We ran r2SCAN+U on MnMg₂O₃ (C2/m, No. 12) and found that its net moment is 0.00 μB per atom.
When double perovskite SFWO is calculated with DFT-r2SCAN, the largest atomic moment is 3.65 μB, the magnetisation is 0.38 T and the size of the spin polarisation at Fermi level is 100 %. In the lab, it shows an ordered moment of 3.86 μB (for Fe, 10 K, neutron powder diffraction).